DFT results

At the r²SCAN level, MnFe₃SiTe₂Cl₂ [P3m1] (remark: the magnetic order is undecided) shows a μ0M of 0.10 T and a magnetic energy difference ΔE = E_other − EFM (lowest-energy other order) of 0.0 meV per magnetic atom.
At the r²SCAN level, the AgZn₂InS₄ (001) surface [I4̄2m] shows a γ_surf of 0.63 J m-2.
At the r²SCAN level, Ta₄₈ReSi₁₅ [P1] shows a theoretical density of 14.29 g/cc, a decomposition energy ΔEd (compound minus competing phases) of 33 meV/atom, a cohesive energy (E_coh) of 7.62 eV per atom and a density of states at the Fermi level of 0.57 per eV per atom.
At the r²SCAN level, the (112) surface of TaGa2Al [I4/mmm] (remark: on (112), next to Al and Ta) shows an energy of dissociatively adsorbed CH₄ with adjacent fragments, using the r²SCAN functional of -0.25 eV.
At the r²SCAN level, BaSr₂Ge₃O₉ [P1̄] shows a high-frequency dielectric constant ε∞ (r2SCAN) of 3.08.
According to r²SCAN, AlSi₁₂C₁₂NH [P3̄m1] has a ΔHf of -0.37 eV per atom.
According to the study of adsorption in HSE06 (starting from r2SCAN+rVV10's structures), the ZrCuSiAs-type LaZnAsO (102) surface [P4/nmm] has an adsorption energy E_ads of C at the HSE06 level of 5.58 eV.
At the r2SCAN, for its lowest face level, Nb2O5 [I4/m] shows a γs of 0.37 J m-2 and an ionization potential of the surface of 8.25 eV.
According to r2SCAN+rVV10, LiHgZnInS₄ [I4̄] has a calculated minimum direct band gap of 1.76 eV.
At the r2SCAN+rVV10 level, Bi₁₃Te₁₂Se₄Cl₈ [R3̄m] shows a bulk modulus B0 of 24 GPa.
At the r²SCAN level, Co3As [Cmcm] shows a theoretical density of 9.06 g/cc, a decomposition energy ΔEd (compound minus competing phases) of 248 meV/atom, a cohesive energy (E_coh) of 4.12 eV per atom and a density of states at the Fermi level of 0.71 per eV per atom.
At the HSE level, rock-salt SrO [Fm3̄m] shows a cell volume per atom of 17.1 Å3/atom. Experiment gives it a volume of 14.99 Å³/atom (diffraction).
According to r²SCAN, Sr₆Mn₂TiGe₃O₁₈ [P3̄m1] has a theoretical density of 5.92 g/cc, a decomposition energy ΔEd (compound minus competing phases) of 47 meV/atom and a cohesive energy (E_coh) of 5.49 eV per atom.
At the r²SCAN level, Co2PdPt2 [Cmmm] shows a maximum atomic magnetic moment μ_max of 2.24 μ_B, a μ0M of 0.89 T, a Fermi-level spin polarization magnitude of 57 % and a magnetic energy difference ΔE = E_other − EFM (lowest-energy other order) of 11 meV per magnetic atom.
At the r2SCAN+U level, SrY2Co2Si3O12 [I41/acd] shows a shear modulus G of 78 GPa and a Young modulus of 201 GPa.
According to the study of adsorption in HSE06 (starting from r2SCAN+rVV10's structures), the CsRb₂VSe₃S (010) surface [Cmc2₁] has an adsorption energy E_ads of H at the HSE06 level of 0.08 eV.
At the r2SCAN+rVV10 level, LaBi₁₄TcO₈Se₁₆ [P4mm] shows a cell volume per atom of 23.9 Å3/atom.
At the r²SCAN level, the LiThCu₄ (110) surface [Cmmm] shows a γ_surf of 1.21 J m-2.
According to r²SCAN, Al23B50 [P-1] has a calculated band-gap energy of 0.00 eV.
According to G0W0 with the Bethe-Salpeter equation (from r2SCAN), Ca₉CdO₁₀ [C2/m] has a calculated optical gap E_opt from G_0W_0 plus the Bethe-Salpeter equation of 5.28 eV and a calculated binding energy of the exciton associated with the optical gap of 0.43 eV.
At the r2SCAN+rVV10 level, the CsTcO₄ (001) surface [Pbcn] (remark: perhaps lowered by a distortion) shows a γ_surf of 0.17 J m-2.
At the GGA-PBEsol level, Ti8SnO [C2221] shows a shear modulus G of 51 GPa and a Young modulus of 136 GPa.
According to r²SCAN, ordered Sc₂Te₀.₅S₂.₅ [C2/m] has a shear modulus G of 38 GPa and a Young modulus of 94 GPa.
At the HSE level, Ge₃Si₃AsN₇ [P31c] shows a ΔHf of -0.48 eV per atom.
According to HSE, SrAl₂Ge₂O₈ [P3̄] has a ΔHf of -2.56 eV per atom.
According to the study of a defect (r2SCAN+rVV10, against HSE06's band edges, with one trapped carrier's self-interaction removed), substitutional silicon on the phosphorus site (Si_P) in GeP₂N₄ [Pna2₁] has a defect formation energy at mid-gap under the most favorable growth conditions of 0.36 eV.
According to r²SCAN, Ac₄Bi₂O [I4/mmm] has a shear modulus G of 25 GPa and a Young modulus of 65 GPa.
At the r²SCAN level, B₄As₃P [Pmc2₁] shows a ΔHf of -0.19 eV per atom.
At the r²SCAN level, Ni₄Pt₅ [C2/m] shows a bulk modulus B0 of 229 GPa.
According to HSE, ZnBe₃Te₄ [P4̄3m] has a calculated minimum direct band gap of 2.71 eV and a calculated band gap in the presence of spin-orbit coupling of 2.40 eV.
At the HSE06, as a correction to r2SCAN+rVV10 level, the Na₂Cr₂O₇ (0001) surface [P3̄] shows an E_vac − E_VBM (HSE06) of 9.55 eV and a depth of the HSE06 conduction band minimum below the vacuum level of 6.68 eV.
At the r²SCAN level, orthorhombic SrNbO₃ shows a cell volume per atom of 13.1 Å3/atom. As measured, it has a volume of 13.07 Å³/atom (diffraction).